Task: estimate the r2SCAN+rVV10 result for polar orthorhombic (Pca21) HfO2 with La on 12.5% of the cation sites and compensating vacancies on 3.12% of the O sites ((001) film at -2% biaxial strain, one quasi-random Hf28La4O62 cell) (remark: not checked against measurements; the polar phase is strongly distorted).
Answer: unit-cell dimension a 5.163 Å, lattice parameter b 4.992 Å and unit-cell dimension along the c axis 5.221 Å

As measured, LiMgAuSn (F-43m) has a = 6.465 Å (diffraction).
Q: What does r2SCAN give for cubic LiMgAuSn in F-43m (remark: the lattice has imaginary phonons at 295 K in one or more functionals)?
A: The length of lattice vector a is 6.626 Å.

Q: What does r2SCAN give for Sc-doped wurtzite AlN with Sc on 16.7% of cation sites ((0001) film, +2% epitaxial strain, one Al40Sc8N48 SQS supercell) (remark: not checked against measurements)?
A: The unit-cell dimension a is 3.247 Å and the unit-cell dimension along the c axis is 4.916 Å.

Task: estimate the PBEsol result for wurtzite Al0.67Sc0.33N with 2.08% of the anions replaced by As (unstressed, disorder represented by a single Al32Sc16N47As quasirandom cell) (remark: not checked against measurements).
Answer: unit-cell dimension a 3.287 Å and unit-cell dimension along the c axis 4.992 Å

Task: estimate the PBEsol result for polar orthorhombic (Pca21) Hf0.5Zr0.5O2 with Ba on 6.25% of the cation sites and compensating vacancies on 3.12% of the O sites ((001) film, +2% epitaxial strain, one Hf15Zr15Ba2O62 SQS supercell) (remark: not checked against measurements).
Answer: unit-cell dimension a 5.392 Å, lattice parameter b 5.134 Å and unit-cell dimension along the c axis 5.057 Å

Task: estimate the PBEsol result for the rock-salt phase of MgO (I4/mmm film in (001) orientation, strained +1% along both in-plane directions, a ≤ b in the pseudocubic basis) (remark: not checked against measurements).
Answer: length of lattice vector a 4.253 Å, b 4.253 Å, length of lattice vector c 4.186 Å and volume per formula unit 18.92 Å3

Task: estimate the r2SCAN+rVV10 result for Li/Sc co-substituted ZnO in the layered hexagonal phase, kept flat, with cation-site fractions of 25% and 25%, respectively (unstressed, disorder represented by a single Zn24Li12Sc12O48 quasirandom cell) (remark: not checked against measurements).
Answer: unit-cell dimension a 3.485 Å and unit-cell dimension along the c axis 4.354 Å

Experimentally, Ni2TiSn (Fm-3m) has a = 6.09 Å.
Q: What does r2SCAN give for cubic Ni2TiSn in Fm-3m (remark: the lattice has imaginary phonons at 295 K in one or more functionals)?
A: The length of lattice vector a is 6.067 Å.

In the lab, BaMg4Si3 (P4/mmm) shows a = 4.612, c = 8.615 Å (293 K, diffraction).
Task: estimate the r2SCAN result for tetragonal BaMg4Si3 in P4/mmm.
Answer: length of lattice vector a 4.607 Å and length of lattice vector c 8.597 Å

Q: What does r2SCAN give for layered hexagonal AlN kept flat, O substituting on 6.25% of the anion sites, with vacancies on 2.08% of the cation sites compensating (supercell of Al47N45O3, σij = 0 for all components) (remark: not checked against measurements)?
A: The unit-cell dimension a is 3.292 Å and the unit-cell dimension along the c axis is 4.128 Å.

Q: What does PBEsol give for Ge-doped wurtzite Al0.75Sc0.25N with Ge on 6.25% of cation sites and charge-compensating vacancies on 2.08% of cation sites (unstressed, disorder represented by a single Al32Sc12Ge3N48 quasirandom cell) (remark: not checked against measurements)?
A: The unit-cell dimension a is 3.230 Å and the unit-cell dimension along the c axis is 5.010 Å.

Q: What does HSE06 give for Al-doped wurtzite Ga0.75Sc0.25N with Al on 8.33% of cation sites (unstressed, disorder represented by a single Ga32Sc12Al4N48 quasirandom cell) (remark: not checked against measurements)?
A: The unit-cell dimension a is 3.267 Å and the unit-cell dimension along the c axis is 5.179 Å.

Task: estimate the PBEsol result for Ge-doped wurtzite AlN with Ge on 12.5% of cation sites and charge-compensating vacancies on 4.17% of cation sites (unstressed, disorder represented by a single Al40Ge6N48 quasirandom cell) (remark: not checked against measurements).
Answer: unit-cell dimension a 3.122 Å and unit-cell dimension along the c axis 4.999 Å

Q: What does PBEsol give for layered hexagonal AlN alloyed with B (4.17% of the cation sublattice), flat layers imposed (in-plane cell vectors of the wurtzite phase's (0001) plane scaled by +3% biaxial strain, one special quasi-random Al46B2N48 cell) (remark: not checked against measurements)?
A: The unit-cell dimension a is 3.184 Å and the unit-cell dimension along the c axis is 4.313 Å.

Q: What does LDA give for polar orthorhombic Hf0.5Zr0.5O2 (space group 29) with a cation-site Ti fraction of 25% (unstressed, disorder represented by a single Hf12Zr12Ti8O64 quasirandom cell) (remark: not checked against measurements)?
A: The unit-cell dimension a is 5.143 Å, the lattice parameter b is 4.911 Å and the unit-cell dimension along the c axis is 4.949 Å.

Q: What does r2SCAN give for Lu-doped wurtzite GaN with Lu on 33.3% of cation sites ((0001) film, -2% epitaxial strain, one Ga32Lu16N48 SQS supercell) (remark: not checked against measurements)?
A: The unit-cell dimension a is 3.298 Å and the unit-cell dimension along the c axis is 5.387 Å.

Q: What does r2SCAN give for layered hexagonal AlN alloyed with In (33.3% of the cation sublattice), flat layers imposed (in-plane cell vectors of the wurtzite phase's (0001) plane scaled by -2% biaxial strain, one special quasi-random Al32In16N48 cell) (remark: not checked against measurements)?
A: The unit-cell dimension a is 3.182 Å and the unit-cell dimension along the c axis is 5.412 Å.

As measured, BaCd11 (I41/amd) has a = 12.02, c = 7.74 Å (BaCd11 type, X-ray diffraction).
Q: What does r2SCAN give for tetragonal BaCd11 in I41/amd?
A: The length of lattice vector a is 12.050 Å and the length of lattice vector c is 7.772 Å.

Task: estimate the r2SCAN+rVV10 result for anatase TiO2 with 1 Sr for Ti and 1 O vacancy in 12 formula units (lowest arrangement found, stress-free, space group P1, the ideal anatase cell's axes a ≤ b) (remark: not checked against measurements; the anatase cell is partly reconstructed).
Answer: length of lattice vector a 3.499 Å, b 3.708 Å, length of lattice vector c 10.808 Å, volume per formula unit 35.01 Å3 and largest absolute difference between a cell angle and 90° 3.1 deg

In the lab, LuCu2In (Fm-3m) shows a = 6.509 Å (diffraction).
Task: estimate the r2SCAN result for L21 LuCu2In.
Answer: length of lattice vector a 6.493 Å

Task: estimate the r2SCAN result for layered hexagonal GaN alloyed with B (4.17% of the cation sublattice), flat layers imposed (in-plane cell vectors of the wurtzite phase's (0001) plane scaled by -2% biaxial strain, one special quasi-random Ga46B2N48 cell) (remark: not checked against measurements).
Answer: unit-cell dimension a 3.094 Å and unit-cell dimension along the c axis 5.690 Å

Task: estimate the PBEsol result for polar orthorhombic (Pca21) ZrO2 with Lu on 18.8% of the cation sites and compensating vacancies on 4.69% of the O sites (stress-free, one quasi-random Zr26Lu6O61 cell) (remark: not checked against measurements; the polar phase is strongly distorted).
Answer: unit-cell dimension a 5.215 Å, lattice parameter b 5.106 Å and unit-cell dimension along the c axis 5.122 Å

Q: What does PBEsol give for a rutile TiO2 supercell (8 formula units) containing 1 oxygen vacancy and 1 Mg substituting for Ti (lowest-energy configuration found, (110) film epitaxially strained to IrO2, space group Cm, axes of the ideal rutile cell with a ≤ b) (remark: not checked against measurements; for one orientation of the dopants; its symmetry isn't settled)?
A: The length of lattice vector a is 4.495 Å, the b is 4.495 Å, the length of lattice vector c is 3.155 Å, the volume per formula unit is 31.85 Å3 and the largest absolute difference between a cell angle and 90° is 2.2 deg.

Task: estimate the PBEsol result for rs-ZnO with 33.3 cation% Ca (unstressed, disorder represented by a single Zn32Ca16O48 quasirandom cell) (remark: not checked against measurements).
Answer: unit-cell dimension a 4.447 Å